Calculations on ordered GaSe$_{0.25}$S$_{0.75}$ [P3m1] (ε$_{biax}$ = +1.5% in the (0001) plane, all other strains zero) with PBE+D3(BJ) (remark: without LO-TO splitting) yield a highest zone-center phonon of 339 cm⁻¹.

Calculations on NbTe [P$\bar{3}$m1] with rev-vdW-DF2 yield a volume of 23.4 Å³ per atom.

With PET-MAD-S 1.6+D3(BJ) (machine-learned potential), we obtain for ZnSiO$_{3}$ [C2/m] (remark: without LO-TO splitting) a highest zone-center phonon of 937 cm⁻¹.

Calculations on zuktamrurite (FeP$_{2}$) (biaxially strained by +4.5% in the (001) plane) with PBEsol (remark: doubtful) yield an energy relative to the unstrained cell of 74.01 meV/atom.

With HSE06, we obtain for n = 2 Ruddlesden–Popper Ba$_{3}$Zr$_{2}$O$_{7}$ (lattice parameters set to Sr$_{3}$Zr$_{2}$O$_{7}$ values) a calculated band gap of 4.70 eV.

With MEAM (force field), we obtain for CSi$_{2}$ [C2/m] (biaxially strained by -2.4% in the (100) plane) an energy relative to the unstrained cell of 11.27 meV/atom and a mean in-plane stress, positive in tension of -5.977 GPa.

With Stillinger-Weber (force field), we obtain for ordered CdSe$_{0.25}$Te$_{0.75}$ [R3m] (under 4 GPa) a volume of 29.9 Å³ per atom.

Calculations on Bi$_{2}$LuAlO$_{6}$ [P4/mmm] with LAK yield an electron effective mass of 0.18 electron masses.

With LAK, we obtain for HfTa$_{2}$C$_{2}$Si [P$\bar{3}$m1] (under 2.5 GPa) a density of states within about 0.2 eV of the Fermi level of 0.536 states/eV per atom.

With SevenNet-l3i5 (machine-learned potential), we obtain for MnPS$_{3}$ [C2/m] (remark: not the ground state; doubtful: it includes the strain energy of another functional's geometry) a formation energy of -0.41 eV per atom.

With PBE+D3(BJ), we obtain for InTe [P6$_{3}$/mmc] (under 1.5 GPa) a volume of 33.6 Å³ per atom. Experimentally, InTe (Fm-3m) at ambient pressure has a volume of 29.22 Å³/atom (diffraction).

With SevenNet-0 (machine-learned potential), we obtain for ordered Ge$_{0.25}$Si$_{0.75}$ [P3m1] (ε$_{biax}$ = +2% in the (10$\bar{1}$0) plane, all other strains zero) an energy relative to the unstrained cell of 9.858 meV/atom and a mean in-plane stress, positive in tension of 3.511 GPa.

Calculations on In$_{2}$Ga$_{3}$P$_{2}$As$_{3}$ [Imm2] with r2SCAN yield a hole mass (harmonic mean over directions) of 0.134 m_e.

With PBEsol, we obtain for TaGeSi [P3212] a volume of 15.2 Å³ per atom.

Calculations on Bi5SbSe3Te3 [P3m1] with GFN1-xTB (tight binding) yield an elastic constant C44 of 17.48 GPa and a Poisson's ratio (Hill average) of 0.399.

Calculations on Y2O3 [P21/m] (+1.5% biaxial strain in the (010) plane) with LDA yield a volume of 13.3 Å³ per atom. In experiments on unstrained Y2O3 (Ia-3), the volume is 14.81 Å³/atom (diffraction).